First-principles data

spinel CdIn2O4 (space group Fd-3m), at 4 GPa / DFT-r2SCAN / mean atomic volume 13.7 Å³ per atom; vs expt.: CdIn2O4 (Fd-3m) at ambient pressure: volume = 13.75 Å³/atom (diffraction)
hexagonal Al2 C1 In1 (space group P63/mmc) / DFT-r2SCAN / mean atomic volume 14.7 Å³ per atom
TiZnCu (space group P6/mmm) / PET-OMAD-S (machine-learned potential) / mean atomic volume 13.5 Å³ per atom
tetragonal Lu2 O2 Sb1 (space group I4/mmm) / SevenNet-0 (machine-learned potential) / mean atomic volume 18.7 Å³ per atom
Mn2Zn5Ga (space group Pbam) / DFT-HSE06 / mean atomic volume 15.1 Å³ per atom
hexagonal gallium phosphate (space group P6222) / DFT-r2SCAN / mean atomic volume 15.1 Å³ per atom; vs expt.: GaPO4 (P3121): volume = 12.74 Å³/atom (293 K, diffraction)
hexagonal C2 Sc3 Ti1 (space group P63/mmc), at 6 GPa / vdW-DF2 (remark: doubtful) / mean atomic volume 16.0 Å³ per atom
rhombohedral Ag2 Co1 Ru2 (space group R3m) / MACE-MPA-0 (machine-learned potential) / mean atomic volume 14.9 Å³ per atom
tetragonal zinc phosphide, +2.4% uniaxial strain along [001] / DFT-r2SCAN / mean atomic volume 18.4 Å³ per atom; vs expt.: unstrained Zn3P2 (P42/nmc): volume = 18.59 Å³/atom (diffraction)
monoclinic As6 La5 Lu1 (space group C2/m) / DFT-PBEsol / mean atomic volume 27.5 Å³ per atom
trigonal Al2 Cd2 Se3 Te2 (space group P-3m1), -1.5% biaxial strain in the (0001) plane / HSE06+D3 / mean atomic volume 26.8 Å³ per atom
monoclinic Au1 Bi2 Cu4 Ni5 (space group Cm) / DFT-r2SCAN / mean atomic volume 13.8 Å³ per atom